First-principles data

When Fr2NaAcCl6 (#225) is calculated with HSE06, the theoretical E_g is 6.26 eV. We ran HSE06 on Ti2TeS2 (#11) and found that its theoretical E_g is 0.00 eV. We ran r2SCAN+rVV10 on C8H6Cl4CuN4 (#14) and found that its theoretical E_g is 1.43 eV. We ran HSE06 on TlSrMoF6 (P-31c) and found that its theoretical E_g is 3.99 eV. When KAl2Br8 (#2) is calculated with HSE06, the theoretical E_g is 1.62 eV. We ran r²SCAN on LaRh2Al9 (#141) and found that its theoretical E_g is 0.00 eV. When CaUSi2O7 (C2) is calculated with HSE06, the theoretical E_g is 3.40 eV. We ran r²SCAN on Hf4C2Sb (Cmcm) and found that its theoretical E_g is 0.00 eV. When Ba3Ce2O5Cl2 (#139) is calculated with HSE06, the theoretical E_g is 1.44 eV. We ran r²SCAN on TaRh9Sn2 (#123) and found that its theoretical E_g is 0.00 eV. We ran r²SCAN on LaMgCoGe2 (#119) and found that its theoretical E_g is 0.00 eV. We ran r²SCAN on Ba2LaIn3 (Cmmm) and found that its theoretical E_g is 0.00 eV. We ran HSE06 on InS (#58) and found that its theoretical E_g is 2.21 eV. In the lab, InS (Pnnm) shows a band gap of 1.9 eV (single crystal, 300 K, optical measurements). We ran HSE06 on NiPd5Pt6 (#71) and found that its theoretical E_g is 0.00 eV. When Y2Pd2Sn (Immm) is calculated with r²SCAN, the theoretical E_g is 0.00 eV. When BaLa2Zn (#123) is calculated with r²SCAN, the theoretical E_g is 0.00 eV. When MnFe2InC (#12) is calculated with HSE06, the theoretical E_g is 0.00 eV. When CsRb2K3F6 (#12) is calculated with HSE06, the theoretical E_g is 7.68 eV. We ran HSE06 on Ca2Ag3USe6 (#12) and found that its theoretical E_g is 1.51 eV. When ThP4O12 (#2) is calculated with HSE06, the theoretical E_g is 7.69 eV. We ran HSE06 on LaCePt2Sb2 (#156) and found that its theoretical E_g is 0.00 eV. We ran r²SCAN on Ta2NbRu (#225) and found that its theoretical E_g is 0.00 eV. We ran HSE06 on CsRh5Se8 (#12) and found that its theoretical E_g is 0.81 eV. We ran r²SCAN on CeUZn2Sb2O2 (#99) and found that its theoretical E_g is 0.00 eV. We ran HSE06 on KAmHfZrO6 (#8) and found that its theoretical E_g is 3.26 eV. We ran HSE06 on Cs2MnInCl6 (R-3m) and found that its theoretical E_g is 0.81 eV. When Li2UN2 (#164) is calculated with HSE06, the theoretical E_g is 1.62 eV. When C26H34Br4Ru2 (#2) is calculated with r2SCAN+rVV10, the theoretical E_g is 2.31 eV. When C8H20F6N4O6PRh2 (#2) is calculated with HSE06, the theoretical E_g is 1.67 eV. When K3NaSe4 (#71) is calculated with HSE06, the theoretical E_g is 1.27 eV. When CsEuHgSe3 (#63) is calculated with HSE06, the theoretical E_g is 0.33 eV. When Na3PS4 (#217) is calculated with HSE06, the theoretical E_g is 3.39 eV. Experimentally, Na3PS4 (P-421c) has a band gap of 4.05 eV (powder, UV-vis diffuse reflectance).